ordered Mg$_{0.5}$Zn$_{0.5}$O (Pmn2$_1$, orthorhombic) by DFT-HSE06 → computed direct band gap 3.502 eV; vs experimental value: Mg0.5Zn0.5O (alloy, P63mc): band gap 4.5 eV (film)
beta-copper mercury iodide by DFT-r2SCAN → computed direct band gap 0.892 eV; vs experimental value: Cu2HgI4 (I-42m): band gap 1.96 eV (film, optical measurement)
AgCaSeI (R$\bar{3}$m, rhombohedral) by DFT (LDA) → computed direct band gap 1.520 eV
Zn4SeTe3 (Amm2) by DFT-r2SCAN → computed direct band gap 1.208 eV
ordered Cd$_{0.8}$Zn$_{0.2}$S$_{0.8}$Se$_{0.2}$ (R3m, rhombohedral) by M05 → computed direct band gap 3.167 eV
B3 beryllium sulphide, (111)-plane biaxial strain: +2%, cell clamped out of plane by DFT-HSE06 → computed direct band gap 6.489 eV
Pb$_2$SrO$_2$Cl$_2$ (C2/m, monoclinic) by rVV10 → computed direct band gap 2.322 eV
MgCd2Zn5Se8 (P3m1) by SCAN0 → computed direct band gap 2.923 eV
K2PbGeBr6 (R3) by DD-RSH-CAM → computed direct band gap 3.750 eV
ordered InP$_{0.25}$As$_{0.5}$Sb$_{0.25}$ (I$\bar{4}$2m, tetragonal) by DFT-HSE06 → computed direct band gap 0.462 eV
SrAl$_4$O$_7$ (strontium dialuminate) (C2/c, monoclinic), uniaxial [010] strain of +2% by r2SCAN+D4 → computed direct band gap 4.328 eV; vs experimental value: SrAl4O7 (C2/c): optical gap 5.11 eV (powder, doped with 15% Dy3+, combustion synthesis, UV absorption)
potassium scandium oxide (KScO$_2$) (P6$_3$/mmc, hexagonal) by HISS+SOC → computed direct band gap 6.940 eV
cadmium beryllium zinc sulfide (CdBeZn$_2$S$_4$) (P3m1, trigonal) by HISS+SOC → computed direct band gap 3.425 eV
Zn$_5$Mg$_2$STe$_6$ (R3m, rhombohedral), cell parameters taken from Cd$_2$Zn$_5$STe$_6$ by LC-ωPBE+SOC → computed direct band gap 5.748 eV
AlGeO$_3$ (P$\bar{3}$1m, trigonal), under 10 GPa pressure by DD-r2SCANH → computed direct band gap 7.235 eV
ordered In$_{0.25}$Ga$_{0.5}$Al$_{0.25}$As (Amm2, orthorhombic) by DFT-HSE06 → computed direct band gap 1.214 eV
Al$_3$As$_2$Sb (I$\bar{4}$m2, tetragonal), under 2 GPa pressure by DFT-HSE06 → computed direct band gap 1.960 eV
BS (boron monosulfide) (Fmm2, orthorhombic) by TASK → computed direct band gap 3.712 eV
Rb2Li2CaZnSe4 (C222) by DFT-HSE06 → computed direct band gap 3.309 eV
ordered Zn$_2$PbSe$_2$Te$_{0.5}$S$_{0.5}$ (Cm, monoclinic), cell parameters taken from Zn$_4$Hg$_2$Se$_4$TeS by r2SCANh → computed direct band gap 1.311 eV
chalcopyrite zinc germanium nitride by PBE0 → computed direct band gap 3.694 eV; vs experimental value: ZnGeN2 (Pna21): band gap 3.2 eV
ordered LiAl$_{0.5}$Ga$_{0.5}$I$_4$ (C2, monoclinic), uniaxial [001] strain of -1.5% by DD-PBE0 → computed direct band gap 4.866 eV
ZrSrSi$_2$O$_7$ (C2, monoclinic), cell parameters taken from SrZrGe$_2$O$_7$ by vdW-DF3-opt2 → computed direct band gap 4.423 eV
chalcopyrite zinc tin nitride (I$\bar{4}$2d, tetragonal) by LAK → computed direct band gap 0.759 eV
ordered Hg$_{0.2}$Cd$_{0.8}$Se$_{0.2}$Te$_{0.8}$ (R3m, rhombohedral), (0001)-plane biaxial strain: +1.5%, cell clamped out of plane by DFT-HSE06 → computed direct band gap 0.739 eV
CaTe (P63/mmc) by HISS → computed direct band gap 3.305 eV
yttrium scandium aluminum nitride (YScAlN$_3$) (P3m1, trigonal) by DFT-HSE06 → computed direct band gap 2.531 eV
ZnSnO$_3$ (zinc metastannate) (Amm2, orthorhombic) by vdW-DF-cx → computed direct band gap 0.510 eV; vs experimental value: ZnSnO3 (R-3): optical gap 3.7 eV (at an unstated temperature, by optical absorption)
Ca$_6$GeO$_8$ (Fm$\bar{3}$m, cubic), cell parameters taken from Sr$_6$GeO$_8$ by DD-r2SCANH → computed direct band gap 4.687 eV
zinc indium aluminum sulfide (ZnInAlS$_4$) (I$\bar{4}$, tetragonal), cell parameters taken from ZnGaAlS$_4$ by DFT-HSE06 → computed direct band gap 3.502 eV
BSe (boron monoselenide) (P$\bar{3}$m1, trigonal) by Hartree-Fock → computed direct band gap 10.60 eV
HgNaSbO$_4$ (I$\bar{4}$, tetragonal) by HSE12s (remark: doubtful: it relaxed to a cell whose proportions differ from the given one's by over 8%) → computed direct band gap 3.112 eV, hole effective mass (harmonic mean over directions) 2.427 m_0, elastic stiffness coefficient c$_{11}$ 50.52 GPa, elastic stiffness coefficient c$_{12}$ 44.89 GPa, elastic stiffness coefficient c$_{13}$ 35.31 GPa, elastic stiffness coefficient c$_{33}$ 35.25 GPa